[r²SCAN] BeHgZn₂S₄ (R3m): atomic volume = 19.7 Å³/atom
[MACE-MPA-0+D3(BJ) (machine-learned potential)] Bi₃As₅Te₆ (Pm), -1% (001) biaxial strain: atomic volume = 28.3 Å³/atom
[PBEsol] Nb3Co8Ni (P3m1), at 12 GPa: atomic volume = 11.2 Å³/atom
[PBEsol] ordered Mg₀.₁₂₅Zn₀.₈₇₅Te (I4̄2m): atomic volume = 28.6 Å³/atom
[r²SCAN] CsSiH (P21/m): atomic volume = 27.0 Å³/atom
[PBEsol] TiVCr2N4 (Pmm2), at 4.5 GPa (remark: doubtful): atomic volume = 8.5 Å³/atom
[PBEsol] Rh₅Ge (C2/m): atomic volume = 13.6 Å³/atom
[PBEsol] YScS (P4/nmm): atomic volume = 19.2 Å³/atom
[HSE06] PbNiO3 (Pm-3m): atomic volume = 10.7 Å³/atom
[PBEsol] Li2TiF6 (P42/mnm), +1.6% biaxial strain in the (100) plane: atomic volume = 10.8 Å³/atom [expt.: unstrained Li2TiF6 (P42/mnm): volume = 10.64 Å³/atom (diffraction)]
[PBEsol] GaAl₇N₂As₆ (Pm): atomic volume = 19.4 Å³/atom
[PBEsol] Mo₂Al₃ (I4/mmm): atomic volume = 15.1 Å³/atom
[optB88-vdW] MnRu4Ge3 (I4/mmm): atomic volume = 13.9 Å³/atom
[PET-OMat-S (machine-learned potential)] ScPdAs2 (P4/nmm): atomic volume = 18.0 Å³/atom
[r²SCAN] Sr₂PtZn₃Ga₄ (P4̄m2): atomic volume = 20.1 Å³/atom
[r²SCAN] Cr₃Pt₇ (C2/m): atomic volume = 14.8 Å³/atom